Simulation summary

formula; symmetry; system; theory; remark; result; experiment
Cr2FeCoO6; R3; -; SevenNet-0 (machine-learned potential); -; lowest zone-centre optic mode frequency (negative when imaginary) 107.6 1/cm; -
HfN; P63/mmc; +2.4% uniaxial strain along [0001]; DFT-PBEsol; doubtful; average v_F 5.159 10⁵ m/s; -
RbCuTiN2; P-4m2; -1.5% uniaxial strain along [100]; PET-MAD-S 1.6 (machine-learned potential); -; mean atomic volume 17 Å³ per atom; -
cubic LiCd; Pm3̄m; -; PBE+D3(BJ); -; "electronic DOS in a window of about ±0.2 eV centered on the Fermi energy 0.310 states/eV per atom; average v_F 11.17 10⁵ m/s"; -
MnRhIn2; Fm-3m; at 3 GPa; DFT (LDA); -; net spin moment 0.9 μ_B/atom; -
trigonal GaB₃N₂P₂; P3m1; -; DFT (LDA); -; calculated energy gap 0.7 eV; -
orthorhombic CSi₅; Imm2; -; DFT-PBE; -; electronic DOS in a window of about ±0.2 eV centered on the Fermi energy 0.064 states/eV per atom; -
Y2CoAl8; P4/mmm; -; DFT-PBE; -; "lattice constant a 4.216 Å; c-axis lattice parameter 11.18 Å; density 3.784 g/cc; mean nearest-neighbour distance 2.750 Å; distance from aluminum to the closest atom in its first coordination shell 2.472 Å; maximum first-shell bond length around aluminum 3.027 Å"; -
hexagonal CsNaBeF₄; P6₃; -; SevenNet-0 (machine-learned potential); -; heat of formation -3.0 eV/atom; -
rhombohedral Rb₂Li₂AsBr; R3m; -; DFT-PBEsol; doubtful: the gap is so narrow that the bands may be inverted; direction-averaged hole mass m_h (harmonic mean) 1.566 m_e; -
rhombohedral Co₂Ni₂Cu; R3̄m; biaxially strained by -3% in the (0001) plane; EAM (force field); -; mean atomic volume 11 Å³ per atom; -
rhombohedral Mg₅Zn₃O₈; R3m; -2.25% (0001) biaxial strain, out-of-plane dimension fixed; DFT-r2SCAN; -; calculated energy gap 3.3 eV; -
InGaAsSb; Pmm2; +2.4% biaxial strain in the (100) plane; DFT-PBEsol; -; mean atomic volume 29 Å³ per atom; -
tetragonal TlGaAs₂; P4/mmm; -; DFT-PBEsol; -; "arithmetic mean of the Voigt and Reuss shear moduli 23.44 GPa; Young's modulus E in the Hill approximation 62.35 GPa; elastic modulus C11 94.97 GPa; elastic modulus C12 53.09 GPa; elastic modulus C13 48.27 GPa; elastic modulus C33 70.27 GPa"; -
β1-NiZn; -; -; DFT-PBEsol; -; "electronic DOS in a window of about ±0.2 eV centered on the Fermi energy 0.294 states/eV per atom; average v_F 7.577 10⁵ m/s"; -
orthorhombic ZrTiO₄ (zirconium titanate); Cmmm; ε = +3% along [001], all other strain components zero; GLLB-SC; -; calculated energy gap 4.3 eV; unstrained ZrTiO4 (alloy, Pbcn): band gap = 3.65 eV (diffuse reflectance at room temperature)
trigonal Cr₅P₄I₄; P3m1; biaxially strained by +2% in the (0001) plane; DFT-PBEsol; -; mean atomic volume 21 Å³ per atom; -
trigonal Ta₂Se₃Te; P3m1; -; PBE+D3(BJ); -; "lattice constant a 3.486 Å; c-axis lattice parameter 25.07 Å; density 9.142 g/cc; mean nearest-neighbour distance 2.628 Å"; -
hexagonal cadmium monosulfide; -; -; PBE+D3(BJ); -; mean atomic volume 25 Å³ per atom; volume = 25.12 Å³/atom (diffraction)
tetragonal Mg₂HgZnO₄; P4mm; -; DFT-PBEsol; without LO-TO splitting; maximum zone-center phonon frequency (no LO-TO splitting) 556 1/cm; -
orthorhombic VTiSi₂; Cmmm; +1.5% strain applied along the [001] axis; DFT-r2SCAN; -; "lattice constant a 3.437 Å; lattice parameter b 4.207 Å; c-axis lattice parameter 7.544 Å; density 4.718 g/cc; mean nearest-neighbour distance 2.524 Å; distance from silicon to the closest atom in its first coordination shell 2.496 Å"; -
Ag2Bi2SO3; Imm2; -; PBE+D3(BJ); -; direction-averaged hole mass m_h (harmonic mean) 0.219 m_e; -
monoclinic Li₂N₂S₃O₃; C2; +1% strain applied along the [100] axis; DFT (LDA); -; "maximum first-shell bond length around lithium 2.243 Å; average lateral strain -0.226 %"; -
orthorhombic TaIrSi₂; Pmn2₁; biaxially strained by +1.5% in the (001) plane; DFT-PBE; -; "electronic DOS in a window of about ±0.2 eV centered on the Fermi energy 0.426 states/eV per atom; strain-induced change in total energy 5.950 meV per atom; direction-averaged in-plane stress σ_ip (positive for tension) 4.255 GPa"; -
tetragonal Cs₃CuF₅; P4/mbm; ε = +3% along [110], all other strain components zero; DFT-r2SCAN; -; calculated energy gap 2.3 eV; -
orthorhombic Ga₂AlInAs₃Sb; Pmm2; -; DFT-PBEsol; -; calculated energy gap 0.0 eV; -
t-tellurium; -; biaxially strained by -0.5% in the (0001) plane; GW (G0W0 from PBEsol); -; calculated energy gap 0.4 eV; unstrained Te (P3121): band gap = 0.33 eV
monoclinic Mg₁₀SSe₈Te; Cm; -; DFT-PBEsol; -; heat of formation -1.2 eV/atom; -
ScS; Fm-3m; on the lattice of LaS; WC; -; "elastic modulus C44 17.54 GPa; Poisson's ratio (Voigt–Reuss–Hill average) 0.042"; -
orthorhombic TiSi (titanium monosilicide); Cmmm; biaxially strained by +3% in the (001) plane; DFT-PBE; -; "lattice constant a 3.752 Å; lattice parameter b 4.354 Å; c-axis lattice parameter 3.711 Å; density 4.161 g/cc; mean nearest-neighbour distance 2.638 Å; distance from titanium to the closest atom in its first coordination shell 2.638 Å"; unstrained TiSi (Pnma): density = 4.32 g/cm³ (X-ray)
cubic RuSe₂ (ruthenium diselenide); Pa3̄; -; r2SCAN+rVV10; -; calculated energy gap 0.5 eV; optical gap = 1.0 eV (pyrite, polycrystal)
orthorhombic ZrMo₃S₈; Pmm2; biaxially strained by +1.2% in the (010) plane; PBE+D3(BJ); -; mean atomic volume 18 Å³ per atom; -